LaSiAs3 (Pbca): theory against experiment

Volume
- calculated, r²SCAN: 23.81 Å³/atom
- experiment: 23.89 Å³/atom (diffraction)